According to DFT (r2SCAN), LaIrGe [#109] has a phonon-limited basal-plane resistivity at 300 K of 82.30 μΩ·cm, a phonon-limited electrical resistivity ρc at 300 K of 82.65 μΩ·cm, an electron-phonon interaction constant lambda of 0.347 and a 300 K electron mean free path of 4.886 nm.

According to DFT (r2SCAN), hexagonal niobium diboride has a phonon-limited basal-plane resistivity at 300 K of 9.954 μΩ·cm, a phonon-limited electrical resistivity ρc at 300 K of 9.818 μΩ·cm, an electron-phonon interaction constant lambda of 0.800 and a 300 K electron mean free path of 6.688 nm. Experiment gives it a resistivity of 32 μΩ cm (AlB2 type, 298 K), a resistivity of 12 μΩ cm (293 K) and an electron–phonon coupling constant of 0.36 (polycrystal, by McMillan's formula, McMillan formula from calorimetric Tc and Debye temperature).

At the DFT (r2SCAN) level, Au3AgCu2 [#123] (same cell size and shape as Pd3AgCu2) shows a phonon-limited basal-plane resistivity at 300 K of 2.070 μΩ·cm, a phonon-limited electrical resistivity ρc at 300 K of 2.639 μΩ·cm, an electron-phonon interaction constant lambda of 0.162 and a 300 K electron mean free path of 38.59 nm.

At the DFT (PBEsol) level, Pd [Fm-3m] (+0.75% biaxial strain in the (111) plane) shows a phonon-limited basal-plane resistivity at 300 K of 8.406 μΩ·cm, a phonon-limited electrical resistivity ρc at 300 K of 7.945 μΩ·cm, an electron-phonon interaction constant lambda of 0.344 and a 300 K electron mean free path of 7.482 nm. Measurements on unstrained Pd (fcc, Fm-3m) find a resistivity of 10.8 μΩ cm (273 K).

According to DFT (r2SCAN), Ti2V2C3 [#139] has a phonon-limited basal-plane resistivity at 300 K of 35.01 μΩ·cm, a phonon-limited electrical resistivity ρc at 300 K of 51.26 μΩ·cm, an electron-phonon interaction constant lambda of 0.701 and a 300 K electron mean free path of 2.608 nm.

According to DFT (PBEsol), LaScPt2Zn [#119] (same cell size and shape as SrScPt2Zn) has a phonon-limited basal-plane resistivity at 300 K of 50.98 μΩ·cm, a phonon-limited electrical resistivity ρc at 300 K of 67.64 μΩ·cm, an electron-phonon interaction constant lambda of 0.984 and a 300 K electron mean free path of 2.950 nm.

At the DFT (r2SCAN) level, LuNiZn4 [#187] shows a phonon-limited basal-plane resistivity at 300 K of 29.16 μΩ·cm, a phonon-limited electrical resistivity ρc at 300 K of 17.93 μΩ·cm, an electron-phonon interaction constant lambda of 0.538 and a 300 K electron mean free path of 6.154 nm.

At the DFT (r2SCAN) level, Ni6InSn [#187] shows a phonon-limited basal-plane resistivity at 300 K of 23.91 μΩ·cm, a phonon-limited electrical resistivity ρc at 300 K of 13.45 μΩ·cm, an electron-phonon interaction constant lambda of 0.147 and a 300 K electron mean free path of 13.46 nm.